PET-OMat-S+D3(BJ) (machine-learned potential) predicts that Ca2PbBr6 in P-31m, no. 162 has a G_VRH of 8.71 GPa, a Young's modulus (Voigt–Reuss–Hill average) of 23.60 GPa, a second-order elastic constant C11 of 38.29 GPa, a second-order elastic constant C12 of 22.88 GPa, a second-order elastic constant C13 of 22.58 GPa and a second-order elastic constant C33 of 31.79 GPa.

PET-OMat-S+D3(BJ) (machine-learned potential) gives BaCuBiTe3 in P21/m, no. 11 a G_VRH of 18.92 GPa, a Young's modulus (Voigt–Reuss–Hill average) of 47.42 GPa, a ν_H of 0.253, a polycrystalline longitudinal sound velocity of 2.912 km s⁻¹, a polycrystalline transverse sound velocity of 1.674 km s⁻¹ and a Θ_D (elastic) of 173.5 K.

SevenNet-0+D3(BJ) (machine-learned potential) gives LuBiO3 in Pnma, no. 62 a G_VRH of 57.26 GPa, a Young's modulus (Voigt–Reuss–Hill average) of 149.8 GPa, a ν_H of 0.308, a polycrystalline longitudinal sound velocity of 4.522 km s⁻¹, a polycrystalline transverse sound velocity of 2.383 km s⁻¹ and a Θ_D (elastic) of 327.4 K.

PET-OMat-S (machine-learned potential) gives Zr6CuTe2 in P-62m a G_VRH of 48.90 GPa, a Young's modulus (Voigt–Reuss–Hill average) of 127.4 GPa, a second-order elastic constant C11 of 173.0 GPa, a second-order elastic constant C12 of 77.65 GPa, a second-order elastic constant C13 of 79.89 GPa and a second-order elastic constant C33 of 148.6 GPa.

PET-OMat-S (machine-learned potential) predicts that Pt8AgAu in P2/m, no. 10 has a G_VRH of 45.04 GPa, a Young's modulus (Voigt–Reuss–Hill average) of 126.2 GPa, a highest Γ-point phonon frequency of the simulation cell of 193.7 cm⁻¹, a ΔH_mix relative to Pt4Ag (R-3m) and Pt4Au (R-3m) of -5.143 meV/atom, a ν_H of 0.401 and a polycrystalline longitudinal sound velocity of 3.751 km s⁻¹.

PET-OMat-S (machine-learned potential) gives ordered CoAl1.5Ga0.5 in Pn-3m, no. 224 a G_VRH of 41.38 GPa, a Young's modulus (Voigt–Reuss–Hill average) of 111.0 GPa, a highest Γ-point phonon frequency of the simulation cell of 322.2 cm⁻¹, a ΔH_mix relative to CoAl2 (Fm-3m) and CoGa2 (Fm-3m) of -6.388 meV/atom, a ν_H of 0.341 and a polycrystalline longitudinal sound velocity of 5.899 km s⁻¹.

PET-OMAD-S (machine-learned potential) gives CaRuP in P4/nmm a G_VRH of 60.24 GPa, a Young's modulus (Voigt–Reuss–Hill average) of 145.9 GPa, a second-order elastic constant C11 of 216.7 GPa, a second-order elastic constant C12 of 56.94 GPa, a second-order elastic constant C13 of 48.64 GPa and a second-order elastic constant C33 of 88.45 GPa.

SevenNet-l3i5 (machine-learned potential) predicts that Zr8Bi in I4/mmm, no. 139 has a G_VRH of 14.47 GPa, a Young's modulus (Voigt–Reuss–Hill average) of 40.93 GPa, a second-order elastic constant C11 of 106.6 GPa, a second-order elastic constant C12 of 86.76 GPa, a second-order elastic constant C13 of 69.99 GPa and a second-order elastic constant C33 of 78.24 GPa.

PET-MAD-S 1.6 (machine-learned potential) gives Mg3PdAl in Pmmn, no. 59 a G_VRH of 28.01 GPa, a Young's modulus (Voigt–Reuss–Hill average) of 73.30 GPa, a highest Γ-point phonon frequency of the simulation cell of 346.5 cm⁻¹, a ν_H of 0.308, a polycrystalline longitudinal sound velocity of 5.315 km s⁻¹ and a polycrystalline transverse sound velocity of 2.797 km s⁻¹.

HSE06 predicts that In2Al2PSbAs2 in Cmm2 has a G_VRH of 35.07 GPa, a Young's modulus (Voigt–Reuss–Hill average) of 89.11 GPa, a ΔH_mix relative to In2Al2PAs3 (Cmm2) and In2Al2PSb3 (Cmm2) of 18.95 meV/atom, a ν_H of 0.270, an empirically estimated Vickers hardness of 5.296 GPa and a polycrystalline longitudinal sound velocity of 4.908 km s⁻¹.

r2SCAN gives Ti5Ni3 in Im-3m a G_VRH of 21.00 GPa, a Young's modulus (Voigt–Reuss–Hill average) of 60.19 GPa, a second-order elastic constant C11 of 196.7 GPa, a second-order elastic constant C12 of 127.0 GPa, a second-order elastic constant C44 of 14.76 GPa and a ν_H of 0.433.

MACE-MPA-0 (machine-learned potential) gives Y2ScWHf3N8 in C2/m, no. 12 a G_VRH of 127.0 GPa, a Young's modulus (Voigt–Reuss–Hill average) of 315.3 GPa, a highest Γ-point phonon frequency of the simulation cell of 586.8 cm⁻¹, a ΔH_mix relative to Sc3WHf3N8 (R-3m) and Y3WHf3N8 (R-3m) of 15.63 meV/atom, a ν_H of 0.242 and a polycrystalline longitudinal sound velocity of 6.395 km s⁻¹.

PET-MAD-S 1.6 (machine-learned potential) gives PdAgSn4 in P4/mmm, no. 123 a G_VRH of 11.42 GPa, a Young's modulus (Voigt–Reuss–Hill average) of 32.38 GPa, a second-order elastic constant C11 of 83.81 GPa, a second-order elastic constant C12 of 65.35 GPa, a second-order elastic constant C13 of 50.90 GPa and a second-order elastic constant C33 of 86.39 GPa.

PBEsol predicts that Y3CuO6 in P-1, no. 2 has a G_VRH of 65.82 GPa, a Young's modulus (Voigt–Reuss–Hill average) of 172.2 GPa, a ν_H of 0.308, a polycrystalline longitudinal sound velocity of 6.508 km s⁻¹ and a polycrystalline transverse sound velocity of 3.429 km s⁻¹.

PET-MAD-S 1.6 (machine-learned potential) gives Mg2Pd3AuZn10 in Cm, no. 8 a G_VRH of 30.72 GPa, a Young's modulus (Voigt–Reuss–Hill average) of 82.48 GPa, a highest Γ-point phonon frequency of the simulation cell of 337.6 cm⁻¹, a ΔH_mix relative to MgPd2Zn5 (Immm) and MgAu2Zn5 (Immm) of -0.174 meV/atom, a ν_H of 0.343 and a polycrystalline longitudinal sound velocity of 3.935 km s⁻¹.

Stillinger-Weber (force field) gives CdZn4S2Se3 in R3m, no. 160 a G_VRH of 33.74 GPa, a Young's modulus (Voigt–Reuss–Hill average) of 87.33 GPa, a second-order elastic constant C11 of 114.2 GPa, a second-order elastic constant C12 of 46.59 GPa, a second-order elastic constant C13 of 46.50 GPa and a second-order elastic constant C33 of 129.5 GPa.

PET-OMat-S (machine-learned potential) predicts that Sc4NiCu3 in P4/mmm has a G_VRH of 35.73 GPa, a Young's modulus (Voigt–Reuss–Hill average) of 94.82 GPa, a second-order elastic constant C11 of 123.9 GPa, a second-order elastic constant C12 of 74.69 GPa, a second-order elastic constant C13 of 76.13 GPa and a second-order elastic constant C33 of 119.9 GPa.

MACE-MPA-0+D3(BJ) (machine-learned potential) predicts that ordered Si3.5Ge2.5C in C2, no. 5 has a G_VRH of 31.94 GPa, a Young's modulus (Voigt–Reuss–Hill average) of 86.34 GPa, a ν_H of 0.351 and an empirically estimated Vickers hardness of 4.823 GPa.

MACE-MPA-0 (machine-learned potential) predicts that B12SbP in R3m, no. 160 has a G_VRH of 107.7 GPa, a Young's modulus (Voigt–Reuss–Hill average) of 270.7 GPa, a highest Γ-point phonon frequency of the simulation cell of 854.6 cm⁻¹, a ΔH_mix relative to B6Sb (R-3m) and B6P (R-3m) of 3.837 meV/atom, a ν_H of 0.257 and a polycrystalline longitudinal sound velocity of 9.813 km s⁻¹.

PET-OMat-S (machine-learned potential) predicts that HfPd2Cu in P4/mmm, no. 123 has a G_VRH of 48.91 GPa, a Young's modulus (Voigt–Reuss–Hill average) of 132.5 GPa, a second-order elastic constant C11 of 186.3 GPa, a second-order elastic constant C12 of 157.6 GPa, a second-order elastic constant C13 of 99.26 GPa and a second-order elastic constant C33 of 289.3 GPa.

SevenNet-0 (machine-learned potential) predicts that ScUCo3Ge in P63mc, no. 186 has a G_VRH of 22.14 GPa, a Young's modulus (Voigt–Reuss–Hill average) of 63.22 GPa, a highest Γ-point phonon frequency of the simulation cell of 286.2 cm⁻¹, a ΔH_mix relative to U2Co3Ge (P63/mmc) and Sc2Co3Ge (P63/mmc) of 45.64 meV/atom, a ν_H of 0.428 and a polycrystalline longitudinal sound velocity of 4.166 km s⁻¹.

SevenNet-l3i5 (machine-learned potential) predicts that ZnCd3SSeTe2 in Pm, no. 6 has a G_VRH of 14.64 GPa, a Young's modulus (Voigt–Reuss–Hill average) of 39.43 GPa, a highest Γ-point phonon frequency of the simulation cell of 238.4 cm⁻¹, a ΔH_mix relative to Cd4SSeTe2 (Amm2) and Zn4SSeTe2 (Amm2) of 9.877 meV/atom, a ν_H of 0.346 and a polycrystalline longitudinal sound velocity of 3.436 km s⁻¹.

SevenNet-0 (machine-learned potential) predicts that Ag2HgGeSe4 in I-42m has a G_VRH of 8.78 GPa, a Young's modulus (Voigt–Reuss–Hill average) of 24.72 GPa, a second-order elastic constant C11 of 51.33 GPa, a second-order elastic constant C12 of 40.97 GPa, a second-order elastic constant C13 of 40.80 GPa and a second-order elastic constant C33 of 54.94 GPa.

MACE-MPA-0 (machine-learned potential) predicts that Cd6SSe2Te3 in Cm, no. 8 has a G_VRH of 13.07 GPa, a Young's modulus (Voigt–Reuss–Hill average) of 35.09 GPa and a ν_H of 0.342.

PET-MAD-S 1.6 (machine-learned potential) gives SrRu2GeP in I4mm, no. 107 a G_VRH of 52.40 GPa, a Young's modulus (Voigt–Reuss–Hill average) of 125.7 GPa, a second-order elastic constant C11 of 199.1 GPa, a second-order elastic constant C12 of 67.87 GPa, a second-order elastic constant C13 of 42.53 GPa and a second-order elastic constant C33 of 56.53 GPa.

PET-OMat-S+D3(BJ) (machine-learned potential) gives Ba4Cu4TeSSe4 in P-1 a G_VRH of 20.11 GPa, a Young's modulus (Voigt–Reuss–Hill average) of 53.04 GPa, a highest Γ-point phonon frequency of the simulation cell of 274.5 cm⁻¹, a ν_H of 0.319, a polycrystalline longitudinal sound velocity of 3.535 km s⁻¹ and a polycrystalline transverse sound velocity of 1.822 km s⁻¹.

EAM (force field) predicts that Fe2CoPt3 in P4/mmm has a G_VRH of 60.45 GPa, a Young's modulus (Voigt–Reuss–Hill average) of 166.1 GPa, a second-order elastic constant C11 of 327.9 GPa, a second-order elastic constant C12 of 150.3 GPa, a second-order elastic constant C13 of 199.4 GPa and a second-order elastic constant C33 of 237.9 GPa.

PET-OMAD-S (machine-learned potential) predicts that ordered Zr1.5Ti1.5Sn in Pm, no. 6 has a G_VRH of 45.60 GPa, a Young's modulus (Voigt–Reuss–Hill average) of 119.7 GPa, a highest Γ-point phonon frequency of the simulation cell of 227.5 cm⁻¹, a ΔH_mix relative to Ti3Sn (Pmmn) and Zr3Sn (Pmmn) of 33.24 meV/atom, a ν_H of 0.313 and a polycrystalline longitudinal sound velocity of 4.913 km s⁻¹.

MACE-MPA-0 (machine-learned potential) predicts that SiC2N4 in Pn-3m has a G_VRH of 7.67 GPa, a Young's modulus (Voigt–Reuss–Hill average) of 22.51 GPa, a second-order elastic constant C11 of 121.0 GPa, a second-order elastic constant C12 of 109.4 GPa, a second-order elastic constant C44 of 9.26 GPa and a ν_H of 0.467.

MACE-MPA-0 (machine-learned potential) predicts that LaYSi2O7 in C2 has a G_VRH of 46.72 GPa, a Young's modulus (Voigt–Reuss–Hill average) of 124.1 GPa, a highest Γ-point phonon frequency of the simulation cell of 982.3 cm⁻¹, a ν_H of 0.329, a polycrystalline longitudinal sound velocity of 6.568 km s⁻¹ and a polycrystalline transverse sound velocity of 3.319 km s⁻¹.

MACE-MPA-0 (machine-learned potential) gives cubic BaZrO3 a G_VRH of 85.49 GPa, a Young's modulus (Voigt–Reuss–Hill average) of 215.5 GPa, a second-order elastic constant C11 of 285.3 GPa, a second-order elastic constant C12 of 81.91 GPa, a second-order elastic constant C44 of 76.13 GPa and a ν_H of 0.260. In experiments on BaZrO3 (Pm-3m), the shear modulus is 103 GPa, the Young's modulus is 243 GPa and the Poisson's ratio is 0.237 (polycrystal, 96% dense, 298 K).

SevenNet-l3i5 (machine-learned potential) gives ScNb2Si2 in P4/mbm, no. 127 a G_VRH of 78.86 GPa, a Young's modulus (Voigt–Reuss–Hill average) of 197.3 GPa, a second-order elastic constant C11 of 209.7 GPa, a second-order elastic constant C12 of 65.77 GPa, a second-order elastic constant C13 of 103.4 GPa and a second-order elastic constant C33 of 234.9 GPa.